Simulation summary

Crystal, Space group, Case, Functional, Remark, Theoretical band gap E_g [eV], experiment
rhombohedral MgSc2AlO5F, R3m, -, HSE06+D3, -, 6.0, -
cubic Cs4Li4CrMo3O16, P-43m, -, r2SCAN+rVV10, -, 3.5, -
monoclinic In2SeS2, Cc, -, HSE, -, 2.4, -
monoclinic PdCO3, P21/m, -, HSE06+D3, -, 2.0, -
monoclinic Ba2LuBO2N2, C2/m, -, r²SCAN, -, 3.3, -
tetragonal Zr3GeO8, I-42m, -, DD-r2SCANH with spin-orbit coupling, -, 6.5, -
Zn2InAl3Se8, P-4, -, HSE, -, 2.8, -
cadmium silicon phosphide chalcopyrite, -, -, r²SCAN, -, 1.6, "band gap 2.2 eV (chalcopyrite, 298 K)"
hexagonal MnNi5Ge3, P63/mcm, -, r²SCAN, -, 0.0, -
orthorhombic MgNb2Se4, Pbcn, -, HSE, -, 0.7, -
monoclinic K2Si2O5 (potassium disilicate), P21/c, -, HSE, -, 6.1, -
tetragonal Cr11Fe2Al, P4/mmm, -, r²SCAN, -, 0.0, -
sphalerite-type cadmium selenide, -, -, HSE, -, 1.5, "band gap 1.7 eV (sphalerite, 300 K, direct)"
AgSc2Te3, C2/m, -, r²SCAN, -, 0.0, -
Ba3SnSi3Se, Cc, start: r²SCAN, GW (G0W0 from r2SCAN), -, 1.3, -
cubic CoBe4Al, F-43m, -, HSE, -, 0.6, -
cubic MoSeI, F-43m, -, HSE, -, 1.8, -
orthorhombic Co2Se3 (cobalt(III) selenide), Pbcn, -, optB88-vdW, -, 0.0, -
triclinic Ca6VMo5O24, P-1, -, r2SCAN+U, -, 0.7, -
cubic Cd2Cr3IrS8, P4332, -, HSE, -, 2.1, -
MoTeF10, P21, -, HSE, -, 3.4, -
rhombohedral Rb2LaSb4O12F, R-3, -, r2SCAN+rVV10, -, 2.6, -
cubic BaSm63, Fm-3m, -, r²SCAN, 4f levels left out, 0.0, -
rhombohedral MnRh2Ga2Al2, R-3m, -, r²SCAN, -, 0.0, -
cubic SiTe2 (silicon ditelluride), I-43m, -, r²SCAN, -, 1.9, -
rhombohedral CuAl3O6, R3, -, r²SCAN, -, 1.2, -
Mg12AlB17O39, I-4, -, HSE, -, 6.6, -
monoclinic ZnV2Si21O48, C2, -, HSE, -, 3.9, -
orthorhombic Y2O2S (yttrium oxysulfide), Immm, -, GW (G0W0 from r2SCAN), -, 5.0, Y2O2S (P-3m1): band gap 4.6 eV
cubic Sr3Y2Mo3O6N6, Ia-3, -, r²SCAN, -, 2.7, -
Mg11Ga18S36, P1, -, HSE, -, 3.6, -
triclinic FeSi16H12, P-1, -, HSE, -, 2.3, -